Simulation summary

Q: What does PBEsol give for the (010) surface of monoclinic KO3Cl in P21/m (8.4 Å film)?
A: The electron affinity χ is 1.59 eV.

Task: estimate the PBEsol result for ordered Ge0.75Si0.25(110) in C2/m, no. 12 (H-capped slab of thickness 3.8 Å).
Answer: electron affinity χ 2.83 eV

Task: estimate the PBE result for β-manganese pyrovanadate(110) (10.2 Å thick layer).
Answer: electron affinity χ 4.80 eV
As measured, Mn2V2O7 (phase not stated) has an electron affinity of 3.9 eV (intrinsically n-doped film, UPS and optical gap).

Q: What does PBE give for ordered AlP0.2As0.8(100) in Imm2, no. 44 (6.0 Å thick layer)?
A: The electron affinity χ is 5.05 eV.

Q: What does PW91 give for a (001)-cut slab of Al2Si2O7 (~9 Å thick, indexed on the ordered crystal's axes)?
A: The electron affinity χ is 2.14 eV.

Task: estimate the HSE06@PBE result for Mg3SSe2(10-10) in P-3m1, no. 164 (9.8 Å thick layer).
Answer: electron affinity χ 3.36 eV

Task: estimate the revPBE+D3(BJ) result for rhombohedral perovskite lanthanum gallate(11-20) (11.1 Å thick layer).
Answer: electron affinity χ 3.06 eV

Task: estimate the r²SCAN+rVV10 result for a freestanding sheet of ordered In0.5Ga0.5Se in Cm, no. 8 (4 layers thick) (remark: doubtful).
Answer: electron affinity χ 3.97 eV

Task: estimate the PBEsol result for neutral Se on the Mo site in a sheet of molybdenum diselenide (36-atom supercell).
Answer: electron affinity χ 4.73 eV

Task: estimate the SCAN result for AlGa2PAs2(010) in Cm, no. 8 (5.9 Å thick layer).
Answer: electron affinity χ 4.91 eV

Task: estimate the HSE06@PBE result for γ-lithium metaborate(110) (7.4 Å thick layer).
Answer: electron affinity χ 0.83 eV

Q: What does r2SCAN give for the (100) surface of In2AlSb3 in I-4m2 (4.5 Å film)?
A: The electron affinity χ is 3.73 eV.

Task: estimate the HSE06@PBE result for the (110) surface of orthorhombic tridymite (silica) in C222_1, no. 20 (13.2 Å thick layer).
Answer: electron affinity χ 4.36 eV
In experiments on SiO2 (phase not stated), the electron affinity is 0.9 eV.

Task: estimate the PBEsol result for wurtzite boron phosphide(10-10) (11.0 Å thick layer).
Answer: electron affinity χ 4.55 eV

Task: estimate the PBE+D3(BJ) result for Cd2AsCl(11-20) in R3m, no. 160 (8.8 Å thick layer).
Answer: electron affinity χ 4.30 eV

Task: estimate the PBEsol result for ordered HgS0.2Se0.8(11-20) in R3m, no. 160 (6.5 Å thick layer).
Answer: electron affinity χ 4.62 eV

Q: What does PBEsol give for HgCdSeTe(11-20) in P3m1, no. 156 (6.6 Å thick layer)?
A: The electron affinity χ is 3.77 eV.

Task: estimate the PBE+D4 result for bismuth oxyselenide(101) in I4/mmm, no. 139 (11.2 Å thick layer).
Answer: electron affinity χ 3.27 eV

Task: estimate the PBEsol result for Zn2CdMgO4(11-20) in P3m1, no. 156 (6.6 Å thick layer).
Answer: electron affinity χ 4.48 eV

Q: What does rev-vdW-DF2 give for a sheet of WSSe in P-3m1 (4 layers)?
A: The electron affinity χ is 3.84 eV.

Q: What does r2SCAN give for calcium iodide(001) in Pnnm, no. 58 (6.8 Å thick layer)?
A: The electron affinity χ is 2.17 eV.

Q: What does PBEsol give for silicon(001) in C2/m, no. 12 (H-capped slab of thickness 4.7 Å)?
A: The electron affinity χ is 3.48 eV.

Task: estimate the PBE result for ordered Hf0.5Ti0.5O2(100) in P2_1, no. 4 (9.9 Å thick layer).
Answer: electron affinity χ 4.88 eV

Q: What does PBEsol give for the (11-20) surface of Ga3PAsSb in P3m1 (6.1 Å film)?
A: The electron affinity χ is 4.85 eV.

Q: What does r2SCAN give for a freestanding sheet of GeSb2SeTe3 in R3m, no. 160 (2 layers thick) (remark: doubtful)?
A: The electron affinity χ is 5.13 eV.

Q: What does HSE06 give for the (11-20) surface of PbSnSTe in R3m (4.4 Å film)?
A: The electron affinity χ is 3.27 eV.

Task: estimate the rev-vdW-DF2 result for a freestanding sheet of ordered W0.5Mo0.5Te2 in C2/m, no. 12 (1-layer).
Answer: electron affinity χ 3.89 eV

Q: What does r2SCAN give for WTiO5(100) in Pmn2_1, no. 31 (9.5 Å thick layer)?
A: The electron affinity χ is 5.39 eV.

Task: estimate the PBEsol result for rutile-type zirconia(001) in P4_2/mnm, no. 136 (8.1 Å thick layer).
Answer: electron affinity χ 2.15 eV
Measurements on ZrO2 (phase not stated) find an electron affinity of 2.5 eV.

Q: What does LAK give for the (010) surface of Ta2O5 in Cmmm (13.0 Å film)?
A: The electron affinity χ is 4.36 eV.
In the lab, Ta2O5 (phase not stated) shows an electron affinity of 3.3 eV.

Task: estimate the PBEsol result for rutile hafnium oxide(001) in P4_2/mnm, no. 136 (9.6 Å thick layer).
Answer: electron affinity χ 2.08 eV
As measured, HfO2 (phase not stated) has an electron affinity of 2.5 eV.

Task: estimate the HSE06@PBE result for β-gallium oxide(100) (17.9 Å thick layer).
Answer: electron affinity χ 4.43 eV
In experiments on it, the electron affinity is 4 eV (single crystal, (100) face, photoemission spectroscopy).